We ran PBEsol on Cd₃Mg₃S₄Se₂ (space group No. 156) and found that its c13 is 40.72 GPa, its c33 is 84.43 GPa, its c44 is 14.26 GPa, its Poisson's ratio νH in the Hill approximation is 0.367, its longitudinal sound speed in the polycrystalline material is 4.461 km/s and its vt (polycrystal) is 2.047 km/s.
We ran HSE06 on AuRhIn₂ (space group No. 123) and found that its atomic volume is 18 Å3/atom.
When Mg₂SSe (space group No. 166) (at 10 GPa) is calculated with PET-OMAD-S (machine-learned potential), the Tr(κL)/3 at room temperature is 12.67 W/mK, the phonon thermal conductivity perpendicular to the c-axis at room temperature is 11.86 W/mK, the κL,c(300 K) is 14.29 W/mK and the average κL at room temperature (isotopically pure) is 13.37 W/mK.
When LaRhAs (space group I41md) (-2.25% biaxial strain in the (001) plane, other dimensions held) is calculated with HSE06, the N(E) within ~0.2 eV of EF is 0.381 states/eV per atom, the energy relative to the unstrained structure is 16.74 meV/atom and the average in-plane stress (tensile positive) is -5.786 GPa.
We ran HSE06 on YLu₃Zr₂P₆ (space group No. 38) and found that its N(E) within ~0.4 eV of EF is 0.217 states/eV per atom.
We ran SOGGA on Zn3PdCu4 (space group Im-3m) (remark: doubtful: the cell and its end members may not have kept one structure) and found that its energy relative to the composition-weighted average of PdCu and ZnCu in their Pm-3m forms is -36.75 meV/atom.
When MgZnO₂ (space group No. 129) is calculated with r2SCAN, the atomic volume is 10 Å3/atom.
When As₂S₂Te (space group No. 160) is calculated with LC-ωPBE, the calculated minimum direct energy gap is 5.311 eV.
When Rb₂CuBi (space group No. 63) is calculated with r2SCAN (remark: without LO-TO splitting), the ω_max(Γ) is 217 cm⁻¹.
We ran LDA on GeSi₅ (space group No. 156) and found that its ΔHf is 0.0 eV/atom.
We ran r2SCAN on RbHgBiBr₃Cl₃ (space group No. 1) and found that its maximum zone-centre vibrational frequency of the computational cell is 240.0 cm⁻¹ and its energy relative to the composition-weighted average of RbHgBiBr₆ and RbHgBiCl₆ in their P312 forms is -3.832 meV/atom.
We ran r2SCAN on Pd₅In (space group No. 189) and found that its N(E) within ~0.2 eV of EF is 0.687 states/eV per atom, its direction-averaged ωp is 4.867 eV, its ab-plane unscreened plasma frequency is 5.146 eV, its c-axis unscreened plasma energy is 4.253 eV, its directionally averaged resistivity–mean free path product is 10.79 10⁻¹⁶ Ω m² and its bulk resistivity × MFP, basal plane is 9.441 10⁻¹⁶ Ω m².
When CuRhPt₂Al₄ (space group No. 99) is calculated with r2SCAN, the ΔHf is -0.8 eV/atom.
When SnGe₃C₄ (space group No. 38) is calculated with r2SCAN, the mean bond length at the Sn site for 4-fold coordination is 2.131 Å.
When CsNO2 (space group Cm) is calculated with r2SCAN (remark: without LO-TO splitting), the ω_max(Γ) is 1349 cm⁻¹.
We ran TM on Na₂TiCrTe₄ (space group No. 10) (remark: doubtful) and found that its N(E) within ~0.2 eV of EF is 0.372 states/eV per atom.
When Sc₂RuPt (space group No. 123) (+3% biaxial strain in the (100) plane, other dimensions held) is calculated with SOGGA (remark: without LO-TO splitting), the ω_max(Γ) is 309 cm⁻¹.
We ran PET-OMat-S (machine-learned potential) on MgZnSe₂ (space group No. 115) (at 6 GPa) and found that its Tr(κL)/3 at room temperature is 9.205 W/mK, its phonon thermal conductivity perpendicular to the c-axis at room temperature is 9.831 W/mK, its κL,c(300 K) is 7.954 W/mK and its average κL at room temperature (isotopically pure) is 9.564 W/mK.
In the lab, Cu (Fm-3m) shows a resistivity of 1.724 μΩ cm (fcc). When fcc Cu is calculated with PBEsol, the bulk resistivity at room temperature is 2 micro-ohm cm.
We ran HSE06 on Zn4STe3 (space group Amm2) and found that its atomic volume is 27 Å3/atom.
We ran MS-PBEl on CaAuMgSi₂ (space group No. 119) and found that its ΔHf is -0.5 eV/atom.
When HfPtZnCu (space group No. 119) is calculated with PBEsol, the ΔHf is -0.5 eV/atom.
We ran SevenNet-0 (machine-learned potential) on La₃GdY₄Bi₄ (space group No. 12) and found that its modulus of rigidity (Hill average) is 19.27 GPa, its Young's modulus (Voigt–Reuss–Hill average) is 51.77 GPa, its maximum zone-centre vibrational frequency of the computational cell is 123.1 cm⁻¹, its energy relative to the composition-weighted average of LaYBi and GdYBi in their I4/mmm forms is 5.921 meV/atom, its Poisson's ratio νH in the Hill approximation is 0.344 and its longitudinal sound speed in the polycrystalline material is 3.204 km/s.
We ran r2SCAN on TiNbMoCu (space group No. 216) (+0.5% biaxial strain in the (001) plane) and found that its atomic volume is 16 Å3/atom.
We ran r2SCAN on Zr₃Mg (space group No. 47) and found that its ΔHf is 0.0 eV/atom.
When AgCuZnSnSe4 (alloy, I-4) is measured, the band gap is 1.12 eV (film). When AgCuZnSnSe₄ (space group No. 82) is calculated with TASK, the calculated energy band gap is 0.5 eV.
When Rb₂CrF₅ (space group No. 123) is calculated with rMGGAC, the net magnetization is 0.0 μ_B/atom.
We ran r2SCAN on YZnPO (space group No. 166) and found that its calculated energy band gap is 1.6 eV.
When RbKPtC₂ (space group No. 156) is calculated with TM, the ΔHf is 0.0 eV/atom.
We ran PET-OMat-S (machine-learned potential) on Cd₄SSe₃ (space group No. 6) (-1.6% biaxial strain in the (001) plane) and found that its lowest ω_opt(Γ) (< 0 if imaginary) is 34.20 cm⁻¹.
We ran PET-OMat-S (machine-learned potential) on BaAl₂S₄ (space group No. 97) and found that its bulk elastic modulus is 32 GPa.
When Sn₂S₃Te (space group No. 31) is calculated with OFR2 (remark: doubtful: it includes the strain energy of another functional's geometry), the ΔHf is -0.3 eV/atom.